Simulation summary

Calculations on tetragonal Na2SnBrI3 [#107] with r²SCAN yield a volume of 43.5 Å³/atom. Calculations on rhombohedral SrCdS2O8 [#148] (on the lattice of SrMgS2O8) with r2SCAN+rVV10 yield an electron effective mass of 0.59 m_e. Calculations on orthorhombic In5AsSb4 [#65] with HSE06 yield a calculated band gap of 0.00 eV. Calculations on rhombohedral Sc-Ag-Cu-Al compound Sc4Ag2CuAl [#166] with PBEsol yield a formation energy of -0.32 eV/atom. Calculations on SrPbLa2CoTe2O12 [R3] with HSE06 (remark: doubtful: two programs disagree under PBEsol) yield a largest spin moment on one atom of 2.709 μB. With r²SCAN, we obtain for TlSe-type InTe (-2.4% biaxial strain in the (100) plane, other dimensions held) an energy relative to the unstrained cell of 7.759 meV/atom and a mean in-plane stress, positive in tension of -1.676 GPa. With PET-OMAD-S (machine-learned potential), we obtain for Cd2SnSiAs4 [Aem2] a volume of 25.9 Å³/atom. With r²SCAN, we obtain for UZn2P2O10 [C2/m] a volume of 12.8 Å³/atom. Calculations on tetragonal rubidium cadmium lead telluride (Rb2CdPbTe4) [#121] with BLYP+D3 yield a volume of 38.6 Å³/atom. Calculations on trigonal Cd2Hg2Se3Te [#156] with r²SCAN yield a calculated band gap of 0.00 eV. Calculations on cubic Ru-Pt-Pd compound Ru6PtPd [#225] with PBEsol+DMFT yield a largest lasting moment of a d shell in the paramagnet of 0.179 μB, a largest instantaneous moment of a d shell of 1.595 μB and a mass enhancement of the quasiparticles of 1.236. Calculations on trigonal TaSiAs [#151] with PBEsol yield a calculated band gap of 0.00 eV. Calculations on tetragonal rubidium cadmium tin telluride (Rb2CdSnTe4) [#121] with PBEsol yield an elastic constant C33 of 44.93 GPa, an elastic constant C44 of 7.63 GPa, a Poisson's ratio (Hill average) of 0.270, a longitudinal speed of sound in a polycrystal of 2.384 km/s, a transverse speed of sound in a polycrystal of 1.339 km/s and an elastic Debye temperature of 135.5 K. Calculations on tetragonal radium chromium sulfide (RaCrS2) [#129] (+3% biaxial strain in the (001) plane) with PBEsol yield a density of states within about 0.2 eV of the Fermi level of 0.198 states/eV per atom, a spin polarisation near the Fermi level of 86.44 %, a largest spin moment on one atom of 3.452 μB, a magnetocrystalline anisotropy (positive for an easy axis) of 0.084 meV/atom, a magnetocrystalline anisotropy per volume (positive for an easy axis) of 0.535 MJ/m³ and an orbital moment of the most magnetic element of -0.025 μB. With HSE06, we obtain for cubic BaSrLuFeO6 [#216] (remark: doubtful: it includes the strain energy of another functional's geometry) a formation energy of -2.47 eV/atom. Calculations on La6Mn2InGaS14 [P3] (spins alternating (0001) planes) with r2SCAN+rVV10 yield a magnetic moment of 0.00 μB/atom. With PBEsol, we obtain for cubic BaSrCeFeO6 [#216] a formation energy of -2.65 eV/atom. Calculations on monoclinic C14H18Ag2Cl4N2 [#12] with r2SCAN+D3(BJ) yield a lattice constant a of 17.68 Å, a lattice constant b of 6.612 Å, a lattice constant c of 8.002 Å, a density of 2.148 g/cm³, a mean distance to the nearest neighbour of 1.305 Å and a β of the conventional cell of 109.0 °. With r²SCAN, we obtain for CsSrCaO6Br [R3] (on the lattice of CsSrCaO6I) a calculated smallest direct gap of 1.723 eV. Calculations on rhombohedral Ag [#166] with PBEsol yield a volume of 16.6 Å³/atom. Measurements on Ag (Fm-3m) find a volume of 17.06 Å³/atom (diffraction). Calculations on α-ThSi2-type LaSi2 with rVV10+SOC yield a density of states within about 0.4 eV of the Fermi level of 0.529 states/eV per atom. Calculations on tetragonal V-Au compound VAu [#123] (+3% uniaxial strain along [001], other dimensions held) with PBEsol+DMFT yield a largest lasting moment of a d shell in the paramagnet of 1.229 μB, a largest instantaneous moment of a d shell of 2.322 μB and a mass enhancement of the quasiparticles of 2.201. Calculations on monoclinic Ni-Cu compound NiCu5 [#10] with LDA yield a density of states within about 0.2 eV of the Fermi level of 0.413 states/eV per atom. Calculations on χ-WCo3 (-1.2% biaxial strain in the (0001) plane) with PBEsol yield a lattice constant a of 4.986 Å, a lattice constant c of 4.073 Å, a density of 13.66 g/cm³, a mean distance to the nearest neighbour of 2.438 Å, a shortest distance from Co to its first shell of neighbours of 2.420 Å and a longest distance from Co to its first shell of neighbours of 2.566 Å. In experiments on unstrained WCo3 (D019, Ni3Sn type, P63/mmc), a = 5.11, c = 4.1 Å.